DFT results

Crystal	Space group	Method	Result	experimental value
trigonal NbCrCN	#156	MACE-MPA-0 (machine-learned potential)	polycrystalline shear modulus in the Voigt-Reuss-Hill approximation 114.0 GPa; E_VRH 296.8 GPa; C11 376.6 GPa; C12 144.5 GPa; C13 196.8 GPa; C33 437.2 GPa	-
rhombohedral CoNi₂Cu	#160	PET-OMat-S (machine-learned potential)	polycrystalline shear modulus in the Voigt-Reuss-Hill approximation 82.23 GPa; E_VRH 215.2 GPa; C11 331.4 GPa; C12 133.5 GPa; C13 104.5 GPa; C33 339.8 GPa	-
ScIrSi3	I4mm	MACE-MPA-0 (machine-learned potential)	polycrystalline shear modulus in the Voigt-Reuss-Hill approximation 39.24 GPa; E_VRH 107.4 GPa; C11 161.0 GPa; C12 101.2 GPa; C13 117.5 GPa; C33 278.9 GPa	-
orthorhombic Pd₃Ni₃Sn₂	#25	SevenNet-l3i5 (machine-learned potential)	polycrystalline shear modulus in the Voigt-Reuss-Hill approximation 33.69 GPa; E_VRH 94.25 GPa; Hill-averaged Poisson ratio 0.399; isotropic aggregate VP 4.447 km/s; transverse acoustic velocity vT in polycrystalline form 1.825 km/s; Debye temperature ΘD from the average sound velocity 249.2 K	-
orthorhombic In₃AlAs₃Bi	#38	r²SCAN+D4	polycrystalline shear modulus in the Voigt-Reuss-Hill approximation 25.55 GPa; E_VRH 66.26 GPa; Hill-averaged Poisson ratio 0.297; isotropic aggregate VP 3.913 km/s; transverse acoustic velocity vT in polycrystalline form 2.104 km/s; Debye temperature ΘD from the average sound velocity 227.8 K	-
cubic Mo	#229	EAM (force field)	polycrystalline shear modulus in the Voigt-Reuss-Hill approximation 123.7 GPa; E_VRH 320.4 GPa; C11 449.4 GPa; C12 167.1 GPa; C44 113.2 GPa; Hill-averaged Poisson ratio 0.295	shear modulus 117 GPa (297 K), Young's modulus 325 GPa (293 K), C11 460 GPa (bcc, single crystal, 298 K), C12 176 GPa (bcc, single crystal, 298 K), C44 110 GPa (single crystal, 293 K, ultrasonic), Poisson's ratio 0.293 (fiber)
orthorhombic In₈N₇As	#42	PET-OMat-S (machine-learned potential)	polycrystalline shear modulus in the Voigt-Reuss-Hill approximation 46.77 GPa; E_VRH 122.1 GPa; Hill-averaged Poisson ratio 0.305; HV (empirical estimate) 7.062 GPa; isotropic aggregate VP 5.059 km/s; transverse acoustic velocity vT in polycrystalline form 2.680 km/s	-
trigonal HgCd₂Te₃	#156	PET-OMat-S (machine-learned potential)	polycrystalline shear modulus in the Voigt-Reuss-Hill approximation 13.09 GPa; E_VRH 34.75 GPa; C11 55.02 GPa; C12 24.62 GPa; C13 21.00 GPa; C33 58.57 GPa	-
CoAgCu4	Pm	SevenNet-l3i5 (machine-learned potential)	polycrystalline shear modulus in the Voigt-Reuss-Hill approximation 41.12 GPa; E_VRH 112.5 GPa	-
tetragonal Ba₃ZnP₂O	#123	SevenNet-l3i5 (machine-learned potential)	polycrystalline shear modulus in the Voigt-Reuss-Hill approximation 13.68 GPa; E_VRH 36.64 GPa; C11 52.29 GPa; C12 22.73 GPa; C13 24.76 GPa; C33 112.9 GPa	-
Sn	Pm-3m	PET-MAD-S 1.6 (machine-learned potential)	polycrystalline shear modulus in the Voigt-Reuss-Hill approximation 24.92 GPa; E_VRH 63.09 GPa; C11 106.6 GPa; C12 14.15 GPa; C44 16.05 GPa; Hill-averaged Poisson ratio 0.266	Sn (I41/amd): shear modulus 18 GPa; Sn (tetragonal, I41/amd): Young's modulus 49.9 GPa, Poisson's ratio 0.33 (298 K)
cubic HfSiO₄	#216	DFT-PBE	polycrystalline shear modulus in the Voigt-Reuss-Hill approximation 22.29 GPa; E_VRH 62.61 GPa; C11 128.5 GPa; C12 99.03 GPa; C44 29.44 GPa	HfSiO4 (I41/amd): Young's modulus 297 GPa (powder, nanoindentation)
cubic NaF	#216	DFT (LDA)	polycrystalline shear modulus in the Voigt-Reuss-Hill approximation 6.01 GPa; E_VRH 17.20 GPa; ΔE relative to the B1 phase 145.1 meV/atom; Hill-averaged Poisson ratio 0.432	NaF (Fm-3m): shear modulus 31.4 GPa, Young's modulus 79.01 GPa (single crystal); NaF (cubic, Fm-3m): Poisson's ratio 0.24 (293 K, polycrystal average from single-crystal data)
rhombohedral Sc₂Nb₂CN₃	#166	PET-MAD-S 1.6 (machine-learned potential)	polycrystalline shear modulus in the Voigt-Reuss-Hill approximation 135.0 GPa; E_VRH 337.1 GPa; C11 399.2 GPa; C12 150.4 GPa; C13 126.0 GPa; C33 408.4 GPa	-
cubic Laves phase ZrZn₂	-	PET-OMat-S (machine-learned potential)	polycrystalline shear modulus in the Voigt-Reuss-Hill approximation 55.41 GPa; E_VRH 140.4 GPa; C11 176.5 GPa; C12 62.58 GPa; C44 54.40 GPa; Hill-averaged Poisson ratio 0.267	-
HfZrS4	P-3m1	PET-OMat-S+D3(BJ) (machine-learned potential)	polycrystalline shear modulus in the Voigt-Reuss-Hill approximation 28.39 GPa; E_VRH 69.36 GPa; C11 131.3 GPa; C12 28.93 GPa; C13 10.43 GPa; C33 53.18 GPa	-